DFT (r2SCAN) gives AuRh3La2 in No. 166 a ρλ along the worst axis of 16.0 ×10⁻¹⁶ Ω m².

DFT (r2SCAN) predicts that Ag2IrMg8 in No. 12 has a 400–700 nm absorption cross section per volume of a sphere in water in the small-particle limit of 17 μm²/μm³ and a 700–1350 nm absorption cross section per volume of a sphere in water in the small-particle limit of 3.5 μm²/μm³.

DFT (r2SCAN) gives PbAgNd in No. 186 an ε2^inter(3 eV) of 17 and an ε2^inter(5 eV) of 7.0.

r²SCAN+U predicts that Mn8Ca5Sr3O24 in No. 123 has a magnetic moment of 0.00 μ_B/atom.

r²SCAN+rVV10 predicts that C17H14O6 in P-1 has an E(VB) − E(VB−1) of 0.25 eV.

DFT (r2SCAN) gives Eu2ClF3 in No. 115 a separation of the two highest valence bands in the VBM spin channel of 0.00 eV.

DFT (r2SCAN) predicts that Al3Y2Si in No. 25 has a 4d-projected local density of states at the Fermi level per eV per yttrium atom of 0.64, a 3p-projected local density of states at the Fermi level per eV per aluminum atom of 0.23 and a 3p-projected local density of states at the Fermi level per eV per silicon atom of 0.11.

r²SCAN+U+rVV10 predicts that Co3Tl2Br8 in No. 12 has a ΔHf of -0.71 eV atom⁻¹.

DFT (r2SCAN) gives K2PdSe2O8 in No. 2 an a-axis hole effective mass of 4.8 m₀.

DFT (r2SCAN) gives AgPtPdB in No. 160 an electron occupation of the 4d subshell per palladium atom of 9.2, a barycentre of the filled part of the Pd 4d band referenced to the Fermi energy of -3.42 eV, an electron occupation of the 5d subshell per platinum atom of 8.9, a barycentre of the filled part of the Pt 5d band referenced to the Fermi energy of -4.04 eV, an electron occupation of the 4d subshell per silver atom of 9.9 and a barycentre of the filled part of the Ag 4d band referenced to the Fermi energy of -4.26 eV.

r²SCAN+rVV10 predicts that CuLi3At4 in No. 121 has an electron DOS mass mde of 0.22 m₀, an effective density of states in the conduction band at 300 K of 2.7e+18 cm⁻³, an energy of the next conduction band above the lowest one of 0.95 eV, a mh of 2.3 m₀, a valence-band density-of-states effective mass of 5.9 m₀ and a Nv at 300 K of 3.6e+20 cm⁻³.

DFT (r2SCAN) gives RuIr3Ga4 in Pmmm an unscreened intraband plasma energy of 5.58 eV, a smallest principal Drude plasma energy ħω_p of 5.44 eV, a first (lowest) plasmon energy of 19.79 eV, an opaque-surface solar absorptance α_sol of 46 %, a daylight transmittance of a 10 nm film of 30 % and a hyperbolic bandwidth of 0.00 eV.

DFT (r2SCAN) gives Ir2CuSi in Fm-3m an unscreened plasma frequency of 6.20 eV, a root mean square (RMS) electron velocity on the Fermi surface of 8.20 ×10⁵ m/s and a resistivity–mean free path product (ρλ) of 10.8 ×10⁻¹⁶ Ω m².

DFT (r2SCAN) predicts that Fe4NbHf3 in No. 123 (remark: metallic, and in good metals electrons carry most of the heat) has a ratio of bulk modulus to shear modulus of 2.19, a longitudinal elastic wave velocity (vl) of 4.75 km s⁻¹, a shear wave velocity of 2.53 km s⁻¹, a Debye sound velocity vD of 2.82 km s⁻¹, a Debye characteristic temperature of 339 K and a minimum lattice thermal conductivity of 0.89 W/(m·K).

DFT (r2SCAN) gives MgRh6Ge4 in P-6m2 a shortest Rh–Ge bond length of 2.43 Å and a shortest Mg–Rh bond length of 3.04 Å.

hybrid DFT (HSE06) predicts that SnCe2H2 in No. 139 has a calculated energy band gap of 0.00 eV.

DFT (r2SCAN) gives PbAgCe in No. 186 a magnitude of the Ce spin magnetic moment with spin-orbit coupling of 1.07 Bohr magnetons.

r²SCAN+rVV10 predicts that tin tetrahydride (SnH4) in No. 15 has a volume per atom of 14.7 A^3/atom.

r²SCAN+rVV10 gives the 119Sn Mössbauer resonance in SnAg3Te4 in No. 31 a Sn isomer shift δ (vs. CaSnO3 or SnO2) of 1.96 mm/s, a Sn quadrupole splitting of -0.03 mm/s, a Vzz at the Sn nucleus of 0.37 ×10²¹ V/m² and a tin electric field gradient (EFG) asymmetry parameter of 0.91.

DFT (r2SCAN) predicts that Nb3Ba5O3F20 in No. 176 has a band gap pressure coefficient of 8.2 meV/GPa, a calculated band-gap deformation potential dE_g/d ln V of -0.44 eV, a calculated direct-gap volume deformation potential aV of -0.10 eV and a hydrostatic bulk modulus of 53.5 GPa.

r²SCAN shifted to the HSE06 gap gives InBeRbF4 in No. 11 a direct optical absorption onset E_onset at 1 μm⁻¹ of 3.72 eV, a calculated offset of the absorption onset above the band gap of 0.43 eV, a direct optical absorption onset E_onset at 10 μm⁻¹ of 3.86 eV, a coefficient of direct absorption for 589 nm light of 0.00 per μm and a limiting efficiency of a 0.5-micrometre-thick solar cell based on the direct absorption spectrum of 0.6 %.

DFT (r2SCAN) predicts that Zn6PtPd in No. 69 has a mean atoms-in-molecules (AIM) basin volume for Pd of 16.8 Å3, a mean atoms-in-molecules (AIM) basin volume for Pt of 19.7 Å3 and a mean atoms-in-molecules (AIM) basin volume for Zn of 12.7 Å3.

DFT (r2SCAN) predicts that Pd3Ca3Ge in No. 63 has a hyperbolic bandwidth of 0.00 eV and an absorptive part ε2 of the interband dielectric function averaged from 800 to 2500 nm of 37.

r²SCAN+U gives K2FeSO4F3 in No. 60 a b-axis hole effective mass of 10 m₀ and an effective mass of holes in the c direction of 12 m₀.

DFT (r2SCAN) predicts that RhNiNb2 in No. 123 has a ΔHf of -0.30 eV atom⁻¹.

r²SCAN+rVV10 predicts that Tl3SbCl6 in No. 14 has a volume per atom of 30.4 A^3/atom.

DFT (r2SCAN) predicts that NaSi in C2/c has a calculated energy band gap of 1.49 eV.

r²SCAN+rVV10 gives C8H4N8 in P21 a volume per atom of 10.7 A^3/atom. When C8H4N8 (P21) is measured, the volume is 11.17 Å³/atom (100 K, diffraction).

r²SCAN+U gives MnNa3Cl6 in No. 14 a b-axis hole effective mass of 4.8 m₀ and a hole effective mass mh* at 20° to the [101] axis of 12 m₀.

DFT (r2SCAN) gives Al3NiEr3Ge2 in No. 189 an unscreened plasma frequency of 3.21 eV, a root mean square (RMS) electron velocity on the Fermi surface of 4.35 ×10⁵ m/s, a resistivity–mean free path product (ρλ) of 23.1 ×10⁻¹⁶ Ω m², a lowest free-carrier plasma energy of 2.85 eV, a maximum Drude plasma frequency of 3.38 eV and a ρλ product along the best axis of 20.4 ×10⁻¹⁶ Ω m².

DFT (r2SCAN) gives monoclinic LiYO2 in P21/c an E(VB) − E(VB−1) of 0.00 eV.

r²SCAN+U predicts that Al3NiAc4O12 in No. 139 has a ΔHf of -3.36 eV atom⁻¹.